| crystal | space group | system | experiment | theory | remark | average volume per atom [Å³ per atom] |
|---|---|---|---|---|---|---|
| SnB2Te4 | I422 | - | - | GGA-PBEsol | - | 25.6 |
| potassium iron selenide KFeSe2 | C2/c | +1.5% equibiaxial strain in (001) | - | GGA-PBEsol | - | 26.3 |
| Sn2As2Se5 | P-3m1 | P-3m1-ordered, unlike-pair fraction 14% | - | rev-vdW-DF2 | - | 25.3 |
| YZn2AlGa | P2221 | - | - | r²SCAN | - | 18.0 |
| C10H2I2O2S2 | P2_1/c | at a pressure of 4.5 GPa | C10H2I2O2S2 (P21/c) at ambient pressure: volume = 16.37 Å³/atom (93 K, diffraction) | r2SCAN+D3(BJ) | - | 13.3 |
| Fe3Ni | Immm | at 2 GPa | - | SOGGA | - | 10.9 |
| tantalum phosphide | Fm-3m | - | - | PET-OMAD-S (machine-learned potential) | - | 15.8 |
| B4 magnesium selenide | - | - | - | PET-MAD-S 1.6 (machine-learned potential) | - | 26.4 |
| ZrBaPI | R3m | - | - | MACE-MPA-0 (machine-learned potential) | - | 29.6 |
| chalcopyrite zinc germanium arsenide | I-42d | - | volume = 22.40 Å³/atom (diffraction) | HSE06 | - | 22.7 |
| sodium silver gold telluride Na2AgAuTe2 | P-6m2 | - | - | r²SCAN | - | 26.6 |
| Co-Au-In-Bi compound CoAu5In2Bi2 | P3m1 | at a pressure of 2 GPa | - | BEEF-vdW | - | 22.7 |
| sodium beryllium arsenide NaBe4As3 | P4/mmm | - | - | GGA-PBEsol | - | 16.1 |
| Ti4Bi2NaCsO12 | Amm2 | -0.5% equibiaxial strain in (001) | - | r²SCAN | - | 13.9 |
| C10H8N2S2 | P2_1/c | - | volume = 10.94 Å³/atom (153 K, diffraction) | rVV10 | - | 10.5 |
| TiRh2Ga | Fm-3m | - | - | GGA-PBEsol | - | 13.9 |
| Hf-Co compound HfCo7 | P-6m2 | - | - | GGA-PBEsol | - | 11.4 |
| monoclinic barium bismuthate | C2/m | - | volume = 16.35 Å³/atom (diffraction) | HSE06 | - | 16.4 |
| Ga5As2Sb3 | I-4m2 | uniaxially strained by +2.4% along [110] | - | GGA-PBEsol | - | 26.4 |
| InGa4P2As3 | Imm2 | - | - | HSE06 | - | 22.9 |
| simple cubic bismuth | - | - | Bi (R-3m): volume = 35.38 Å³/atom (diffraction) | WC | - | 33.6 |
| Mn-Pd-Ga compound MnPdGa2 | P4/mmm | - | - | GGA-PBEsol | not the ground state | 13.5 |
| copper bismuth oxide CuBiO2 | P2_1/m | - | - | r2SCAN+rVV10 | - | 15.7 |
| MoIr8 | I4/mmm | - | - | GFN1-xTB (tight binding) | - | 15.7 |
| Y3GaSe4S2 | P1 | +2.4% biaxial strain in the (001) plane | - | GGA-PBEsol | - | 24.8 |
| tungsten | Pm-3n | uniaxially strained by -1% along [111] | unstrained W (Pm-3n): volume = 16.42 Å³/atom (diffraction) | r²SCAN | - | 16.1 |
| La-Pd-Al compound La2PdAl | P4/mmm | - | - | GGA-PBEsol | - | 24.5 |
| Zn2Hg4S3Te3 | P3m1 | at a pressure of 6 GPa | - | GGA-PBEsol | - | 25.2 |
| Hg3Cd4S2Se5 | R3m | - | - | r²SCAN | - | 22.7 |
| zirconium palladium selenide Zr6PdSe2 | P-62m | - | - | HSEsol | - | 19.4 |
| C12H12Br4CuN2 | P-1 | +0.8% equibiaxial strain in (100) | unstrained C12H12Br4CuN2 (P-1): volume = 12.62 Å³/atom (120 K, diffraction) | HSE06+D3(BJ) | - | 12.1 |
| FeTi2S4 | Fd-3m | at 4 GPa | - | PET-OMat-S (machine-learned potential) | - | 16.7 |